DFT results

| formula | symmetry | system | functional | remark | result | lab value |
|---|---|---|---|---|---|---|
| (112)-oriented Mo₄NiGe₃ surface | I4/mcm | no spin | r2SCAN | - | work function 4.40 eV | - |
| Sr₅O₂(AsO₃)(AsO₄) | P2₁ | - | HSE06 | - | formation energy -2.39 eV per atom | - |
| (103)-oriented Ta₂ReAu₂ surface | I4/mmm | - | r2SCAN+rVV10 | - | surface energy 2.59 J/m² | - |
| MgZnGa2Al2Te2Se6 | C2 | - | derived from HSE06, and from the study of doping limits (r2SCAN+rVV10, against HSE06's band edges) | - | span between the two doping limits 0.47 eV | - |
| Pd₃₀Zn₄As | Amm2 | - | r2SCAN | - | formation energy -0.17 eV per atom | - |
| NaCa₁₄Ru(O₂)₁₆ | Imm2 | - | r2SCAN | - | density 3.42 g/cm³; energy above competing phases 169 meV/atom; cohesive energy 4.54 eV/atom | - |
| Mn₅Ge₄O₁₈ | C2/m | - | r2SCAN | - | density 5.59 g/cm³; energy above competing phases 5 meV/atom; cohesive energy 4.99 eV/atom | - |
| HgGaS2Cl | P21 | - | r2SCAN+rVV10 | - | formation energy -0.74 eV per atom | - |
| cubic Ag₂MoO₄ | - | - | r2SCAN | - | computed band gap 2.42 eV | optical gap = 3.38 eV (the highest of five samples, the lowest being 3.30 eV, at an unstated temperature, by diffuse reflectance, on a powder) |
| Pb₂Zr₄N₃ | R3̄m | - | r2SCANh | - | formation energy -1.33 eV per atom | - |
| W₃C₂O₂ | R3̄m | - | r2SCAN | - | volume 11.1 Å³ per atom | - |
| ScZr3N5 | Cm | (201) surface | r2SCAN | - | surface energy 1.27 J/m² | - |
| Nb2O5 | P42/m | - | r2SCAN | - | volume 13.6 Å³ per atom | Nb2O5 (C2/c): volume = 11.91 Å³/atom (diffraction) |
| (100)-oriented Hf₂TiSnO₈ surface | P2 | against: Si | HSE06, as a correction to r2SCAN+rVV10 | about 0.3 eV more on a face of like energy | ionisation energy by HSE06 8.95 eV; electron affinity by HSE06 3.94 eV | - |
| Na₂CdSiSe₄ | I4̄ | - | HSE06+D3 | - | computed least direct gap 3.12 eV; computed band gap with spin-orbit coupling 3.07 eV; density 4.04 g/cm³; energy above competing phases 36 meV/atom | - |
| Ag₈Cu₇Al₁₆RhS₃₂ | P4̄2m | - | r2SCANh | - | computed band gap 1.81 eV | - |